Computed values

greenockite (CdS), +1.2% biaxial strain in the (11-20) plane; Stillinger-Weber (force field); atomic volume: 25 Å³ per atom; vs experiment: unstrained CdS (P63mc): volume 25.12 Å³/atom (diffraction)
AsFe2IZr2 [R3m, #160], at 2.5 GPa; MACE-MPA-0 (machine-learned potential); atomic volume: 17 Å³ per atom
HfSiO4 [F-43m]; DFT-PBEsol; mean electronic dielectric constant ε∞: 2.236; polarization-averaged long-wavelength refractive index: 1.495; Δn (ne − no): 0.000; vs experiment: HfSiO4 (phase not stated): electronic permittivity 3.8
cinnabar HgTe [P3121, #152]; DFT-PBEsol; atomic volume: 30 Å³ per atom; vs experiment: HgTe (F-43m): volume 33.50 Å³/atom (diffraction)
B20 NiSi; DFT-r2SCAN; N(E) within ~0.2 eV of EF: 0.312 states/eV per atom
Si2CGe [I-42d], +2% biaxial strain in the (001) plane, other dimensions held; DFT-PBEsol (remark: without LO-TO splitting); highest optical phonon frequency at Γ: 668 1/cm
GeSe, 2D sheet; DFT-PBE; unit cell dimension a: 3.978 Å; unit cell dimension b: 4.274 Å; average nearest-neighbor distance ⟨dNN⟩: 2.541 Å; geometric thickness (center to center of the outermost atoms): 2.603 Å
O6Sn2TiZr [Amm2, #38], -0.75% biaxial strain in the (001) plane; DFT-PBE; atomic volume: 14 Å³ per atom
sphalerite-type CdTe; Stillinger-Weber (force field); GH: 19.92 GPa; Young's modulus E in the Hill approximation: 51.71 GPa; elastic stiffness coefficient c11: 63.38 GPa; elastic stiffness coefficient c12: 32.25 GPa; elastic stiffness coefficient c44: 23.50 GPa; Poisson's ratio νH in the Hill approximation: 0.298; vs experiment: shear modulus 13.9 GPa (polycrystal), Young's modulus 37 GPa (zincblende), C11 55.7 GPa (zincblende, 77 K), C12 36.8 GPa (298 K), C44 20.18 GPa (single crystal, 300 K), Poisson's ratio 0.41 (zincblende)
Li2NbO6Ta [C2, #5], +0.75% biaxial strain in the (001) plane; DFT-PBE (remark: doubtful); electron effective mass m*: 3.36 m_0
RbGeBrI2 [Cm]; DFT-PBEsol; enthalpy of formation: -1.0 eV/atom
O8SnTi2Zr [Imm2, #44]; WC; computed electronic band gap: 1.6 eV
Hf3O8Zr [Pmm2, #25], on the lattice of Hf3GeO8; HSE06@PBE; computed electronic band gap: 6.4 eV
AgLuSSe [I41md, #109]; PET-MAD-S 1.6 (machine-learned potential) (remark: without LO-TO splitting); highest optical phonon frequency at Γ: 265 1/cm
SrRuO3 [I4/mcm]; revTPSS (remark: doubtful: it includes the strain energy of another functional's geometry); enthalpy of formation: -1.8 eV/atom
CoNi6Pd [R-3m, #166], at 10 GPa; DFT-PBEsol; atomic volume: 11 Å³ per atom
InO7ScSi2 [C2, #5]; DFT-PBEsol; hole conductivity effective mass (directional harmonic mean): 2.250 m_0
NaO6ScTi2 [I-42m, #121]; SevenNet-l3i5 (machine-learned potential) (remark: without LO-TO splitting); highest optical phonon frequency at Γ: 805 1/cm
NaKNiF4 [I4mm]; DFT-PBEsol; crystal density: 3.375 g cm⁻³; average nearest-neighbor distance ⟨dNN⟩: 2.105 Å; unit cell dimension a: 3.961 Å; length of lattice vector c: 12.34 Å; average nearest-neighbor distance at the 6-coordinate Ni site: 1.985 Å
CdSe2Zn [P3m1, #156]; PBEsol+D3; atomic volume: 24 Å³ per atom
As4GaIn3 [R3m, #160]; DFT-PBEsol; enthalpy of formation: -0.2 eV/atom
BaCaF4 [P4/mmm, #123]; WC (remark: doubtful); hole conductivity effective mass (directional harmonic mean): 2.490 m_0
HfN3RuTi [P3m1, #156]; DFT-PBE; enthalpy of formation: -0.9 eV/atom
cubic perovskite AlO3Y; BLYP; electron effective mass m*: 0.49 m_0